First-principles data

zinc-blende GaP (space group F-43m, No. 216) | revPBE | lattice constant a: 5.542 Å [observed: a = 5.451 Å (zincblende, 298 K)]
szomolnokite (FeSO4·H2O) | r²SCAN+U | bulk modulus: 52 GPa [observed: bulk modulus 45 GPa (high-pressure diffraction)]
Bi2Ga4O9 (space group Pbam) | SCAN | volume: 13.0 Å³ per atom [observed: volume 11.52 Å³/atom (293 K, diffraction)]
ThSi2-type USi2 | r²SCAN+D4 | net magnetic moment: 0.80 μB per atom
Heusler Co2FeSi | r²SCAN0 | spin moment of Co: 1.62 μB | spin moment of Fe: 3.38 μB [observed: ordered moment 1.2 μB (L2_1 full Heusler, for Co, 300 K, XMCD at L2), ordered moment 2.6 μB (L2_1 full Heusler, for Fe, 300 K, XMCD at L2)]
zinc-blende CuBr | r²SCAN0 | static dielectric constant: 6.0 [observed: static permittivity 8 (ZnS type)]
Na2Ti3O7 (space group P21/m) | B3LYP | calculated band gap: 5.02 eV [observed: optical gap 3.7 eV (pristine, undoped, UV-vis diffuse reflectance)]
rock-salt KCl (space group Fm-3m) | rVV10 | isotropic shear modulus: 10.8 GPa | isotropic Young's modulus: 27.8 GPa | isotropic Poisson's ratio: 0.282 | elastic constant C11: 52.5 GPa | elastic constant C12: 5.7 GPa | elastic constant C13: 5.7 GPa [observed: shear modulus 10.2 GPa (polycrystal, 99% dense), Young's modulus 24 GPa (single crystal, 298 K, forged), Poisson's ratio 0.28 (298 K, adiabatic, Hill average of single-crystal elastic constants, ultrasonic), C11 39.8 GPa (rock-salt, single crystal, 293 K), C12 7.1 GPa (NaCl type, single crystal, 298 K)]
kyawthuite (BiSbO4) (space group C2/c, No. 15) | optB88-vdW | formation energy: -1.52 eV per atom
V2AlC MAX phase (space group P63/mmc, No. 194) | revTPSS | elastic constant C33: 343 GPa | elastic constant C44: 161 GPa | elastic constant C66: 137 GPa
NaInTe2 (space group I4/mcm) | r²SCANh | volume: 31.7 Å³ per atom [observed: volume 31.53 Å³/atom (diffraction)]
cubic Mg2Sn | vdW-DF-cx | lattice constant a: 6.768 Å [observed: a = 6.765 Å (300 K)]
matlockite-type PbBrF | vdW-DF-cx | formation energy: -1.70 eV per atom
hcp Tm (space group P63/mmc, No. 194) | LAK | volume: 32.0 Å³ per atom [observed: volume 30.27 Å³/atom (diffraction)]
elpasolite Cs2AgSbCl6 | RPBE | lattice constant a: 11.169 Å [observed: a = 10.701 Å (powder X-ray diffraction)]
tetragonal Fe2B (space group I4/mcm) | vdW-DF2 | net magnetic moment: 1.26 μB per atom [observed: saturation moment per atom 1.27 μB (extrapolated to 0 K)]
corundum-type Mg4Ta2O9 (space group P-3c1, No. 165) | revPBE (remark: without LO-TO splitting) | highest zone-center phonon frequency: 776 cm⁻¹ [observed: highest zone-centre phonon 823 cm⁻¹ (powder, 84 K, Raman scattering)]
wurtzite AlN | PBE+D3 | lattice constant a: 3.109 Å | lattice constant c: 4.979 Å [observed: a = 3.11, c = 4.979 Å (hexagonal)]
portlandite (Ca(OH)2) | HSEsol | calculated least direct gap: 5.97 eV
NaNO2 (space group Imm2) | PBE (remark: without LO-TO splitting) | highest zone-center phonon frequency: 1314 cm⁻¹ [observed: highest zone-centre phonon 1327 cm⁻¹ (powder, Raman)]
monoclinic Ba2V2Te2O11 (space group P21/m, No. 11) | MS2 | formation energy: -2.25 eV per atom
D019 YAl3 (space group P63/mmc, No. 194) | r²SCAN+D4 | formation energy: -0.47 eV per atom [observed: formation enthalpy -0.4809 eV/atom (Calvet calorimetry)]
skutterudite CeRu4P12 | SCAN (remark: in its own antiferromagnetic order) | net magnetic moment: 0.00 μB per atom
monoclinic Ba2TiO4 | r²SCAN+rVV10 | cohesive energy: 6.31 eV per atom